Calculated properties

Task: estimate the r²SCAN result for tetragonal AlBAs<sub>2</sub> (P-4m2).
Answer: mean atomic volume 18 Å3/atom

Task: estimate the rVV10 result for trigonal NbMoSeTe<sub>3</sub> (P3m1).
Answer: mean atomic volume 26 Å3/atom

Q: What does r²SCAN give for AgAuO2 (Pmmm)?
A: The mean atomic volume is 15 Å3/atom.

Task: estimate the r²SCAN+SOC result for AlInGa2As3Sb (Amm2).
Answer: mean atomic volume 26 Å3/atom

Task: estimate the r²SCAN+SOC result for Ti₂CuB₂ (Cmmm, No. 65).
Answer: mean atomic volume 11 Å3/atom

Q: What does r²SCAN+D3(BJ)-ATM give for monoclinic HfSnS<sub>4</sub> (P2/m)?
A: The mean atomic volume is 23 Å3/atom.

Q: What does vdW-DF2 give for orthorhombic ScInO<sub>3</sub> (Pmn2<sub>1</sub>)?
A: The mean atomic volume is 13 Å3/atom.

Task: estimate the r²SCAN result for MgAgAs-type ScAuSn.
Answer: mean atomic volume 23 Å3/atom
In the lab, it shows a volume of 22.04 Å³/atom (diffraction).

Q: What does MACE-MPA-0 (machine-learned potential) give for orthorhombic ZrHfTiO (Immm)?
A: The mean atomic volume is 16 Å3/atom.

Q: What does SOGGA11 give for monoclinic Li<sub>3</sub>CrMo<sub>2</sub>O<sub>6</sub> (C2/m) (remark: not the ground state; doubtful)?
A: The mean atomic volume is 9 Å3/atom.

Task: estimate the PET-MAD-S 1.6 (machine-learned potential) result for cristobalite-type PNO (I2<sub>1</sub>2<sub>1</sub>2<sub>1</sub>).
Answer: mean atomic volume 12 Å3/atom

Task: estimate the r²SCAN result for orthorhombic hafnium(IV) sulfide (HfS<sub>2</sub>) (Pca2<sub>1</sub>).
Answer: mean atomic volume 20 Å3/atom

Task: estimate the PET-OMat-S+D3(BJ) (machine-learned potential) result for orthorhombic VSnO<sub>4</sub> (Cmmm).
Answer: mean atomic volume 11 Å3/atom

Task: estimate the GGA-PBEsol result for rhombohedral ordered In<sub>0.5</sub>Al<sub>0.5</sub>N (R-3m) (at 12 GPa).
Answer: mean atomic volume 10 Å3/atom

Task: estimate the MS-PBEl result for rhombohedral Sn<sub>2</sub>Si<sub>3</sub>C<sub>4</sub>Ge (R3m).
Answer: mean atomic volume 15 Å3/atom

Q: What does r²SCAN give for rhombohedral LuZnPO (R-3m) (-1.6% uniaxial strain along [1-100])?
A: The mean atomic volume is 16 Å3/atom.

Q: What does GGA-PBEsol give for tetragonal LaCoP (I4<sub>1</sub>md)?
A: The mean atomic volume is 18 Å3/atom.

Task: estimate the Stillinger-Weber (force field) result for Hg2Zn3S2Te3 (Imm2) (+2% uniaxial strain along [100]).
Answer: mean atomic volume 27 Å3/atom

Q: What does GGA-PBEsol give for cubic ScPdNi<sub>4</sub> (F-43m) (+1.5% uniaxial strain along [110])?
A: The mean atomic volume is 12 Å3/atom.

Q: What does HSE06 give for tetragonal Mg<sub>2</sub>Y<sub>2</sub>AgAu<sub>3</sub> (I4mm)?
A: The mean atomic volume is 21 Å3/atom.

Task: estimate the GGA-PBEsol result for rhombohedral NaAsCO (R-3) (remark: doubtful: two programs disagree under PBEsol).
Answer: mean atomic volume 18 Å3/atom

Task: estimate the MACE-MPA-0 (machine-learned potential) result for tetragonal NbTiGe (I4/mmm).
Answer: mean atomic volume 16 Å3/atom

Task: estimate the HSE06 result for monoclinic Ga<sub>2</sub>Al<sub>2</sub>As<sub>3</sub>Sb (C2) (-2% biaxial strain in the (001) plane).
Answer: mean atomic volume 24 Å3/atom

Task: estimate the r²SCAN result for rhombohedral TiSi<sub>4</sub>C<sub>5</sub> (R3m).
Answer: mean atomic volume 11 Å3/atom

Task: estimate the r²SCAN result for orthorhombic NbPd<sub>2</sub> (Immm) (at 4 GPa).
Answer: mean atomic volume 15 Å3/atom

Q: What does PET-MAD-S 1.6 (machine-learned potential) give for orthorhombic Li<sub>2</sub>HgSiSe<sub>2</sub>Te<sub>2</sub> (Fmm2)?
A: The mean atomic volume is 27 Å3/atom.

Task: estimate the r²SCAN result for BeH2 (I-42d) (-2.4% uniaxial strain along [100]).
Answer: mean atomic volume 8 Å3/atom
When unstrained BeH2 (Ibam) is measured, the volume is 8.09 Å³/atom (diffraction).

Task: estimate the GGA-PBEsol result for tetragonal MnCuPt<sub>8</sub> (P4/m) (remark: not the ground state).
Answer: mean atomic volume 15 Å3/atom

Q: What does r²SCAN give for cubic ZrV<sub>4</sub>W (F-43m) (at 6 GPa)?
A: The mean atomic volume is 15 Å3/atom.

Q: What does SevenNet-l3i5 (machine-learned potential) give for Ag₂ZnTiTe₄ (I4̄, No. 82)?
A: The mean atomic volume is 32 Å3/atom.

Task: estimate the MEAM (force field) result for CuPt4 (I4/m) (+1.6% biaxial strain in the (001) plane).
Answer: mean atomic volume 15 Å3/atom

Q: What does MACE-MPA-0 (machine-learned potential) give for hexagonal LaLuNi<sub>6</sub>Cu<sub>4</sub> (P6/mmm)?
A: The mean atomic volume is 14 Å3/atom.